First-principles data

InS (Pnnm, #58), shear strain of +1.5% between the [100] and [001] directions | r²SCAN | theoretical Eg^dir: 2.126 eV [measured: unstrained InS (orthorhombic, Pnnm): smallest direct gap = 2.58 eV (single crystal, 10 K, optical absorption)]
NbAs2 (I4/mmm) | LDA (VWN)+SOC | mean density of states in a window of roughly ±0.2 eV centred on EF: 0.466 states/eV per atom
AlBiInP (R3m, #160) | GGA-PBE | mean density of states in a window of roughly ±0.2 eV centred on EF: 0.232 states/eV per atom | average Fermi velocity: 4.155 10⁵ m/s
B₂N₃Sb (C2/m, #12) | LDA+SOC (remark: doubtful: it includes the strain energy of another functional's geometry) | formation energy from the elements: -0.6 eV/atom
CoGe₄Ni₂Ti (Pm, #6) | GGA-PBEsol | formation energy from the elements: -0.3 eV/atom
MgNSbSi (P3m1, #156), +2% strain along the [0001] axis, no transverse cell relaxation | SevenNet-0+D3(BJ) (machine-learned potential) (remark: doubtful: it relaxed to a cell whose proportions differ from the given one's by over 8%; without LO-TO splitting) | top zone-centre optical mode: 814 1/cm
AsFeSb (Pmn2₁, #31), -0.5% equibiaxial strain in (001) | GGA-PBE | wavenumber of the lowest-lying optical phonon at the Brillouin zone centre (negative if imaginary): 91.88 1/cm
Al₆MoTi (P4/mmm, #123), (001) biaxial strain, ε∥ = -3.6%, ε⊥ = 0 | LDA | mean density of states in a window of roughly ±0.2 eV centred on EF: 0.263 states/eV per atom | E_strain: 46.47 meV/atom | average of the two in-plane principal stresses (tension taken as positive): -15.18 GPa